Simulation summary

crystal & space group & experimental value & theory & atomic volume [Å3/atom] \\
\hline
KAg2SbS3 & No. 2 & volume 24.70 Å³/atom (293 K, diffraction) & r²SCAN-L & 25.2 \\
chalcopyrite CuGaS2 & No. 122 & volume 18.72 Å³/atom (diffraction) & vdW-DF2 & 20.9 \\
C15 ScCo2 & - & volume 13.63 Å³/atom (diffraction) & DFT-r2SCAN & 13.6 \\
Na2Be4(B2O5)(BO3)2 & No. 1 & - & DFT-r2SCAN & 9.6 \\
Ce3Al & P63/mmc & volume 29.27 Å³/atom (diffraction) & DFT-PBE & 25.9 \\
BaSn2S5 & No. 56 & volume 25.21 Å³/atom (293 K, diffraction) & r²SCAN+D3 & 25.3 \\
K2CuNbS4 & No. 70 & volume 26.50 Å³/atom (diffraction) & DFT-HSE06 & 27.3 \\
1T-ZrS2 & No. 164 & - & PET-MAD (a learned potential that was trained on r²SCAN), at its own relaxed structure and not DFT's & 23.7 \\
Ti2AlC MAX phase & P63/mmc & - & HSEsol & 13.5 \\
RbBiGeS4 & No. 14 & volume 27.41 Å³/atom (153 K, diffraction) & vdW-DF2 & 30.5 \\
epsilon-Cu3Sn & No. 63 & volume 14.27 Å³/atom (293 K, diffraction) & rev-vdW-DF2 & 14.4 \\
KOs2O6 & Fd-3m & volume 14.25 Å³/atom (diffraction) & optB88-vdW & 14.6 \\
alpha-Bi2O3 & No. 14 & volume 16.47 Å³/atom (diffraction) & rev-vdW-DF2 & 16.6 \\
K2SO4 & Pnma & volume 15.17 Å³/atom (50 K, diffraction) & MS2 & 15.5 \\
α-Cd3P2 & P42/nmc & Cd3P2 (Pn-3m): volume 22.25 Å³/atom (diffraction) & revPBE & 25.2 \\
IrSi3 & No. 186 & volume 13.57 Å³/atom (diffraction) & revPBE & 16.1 \\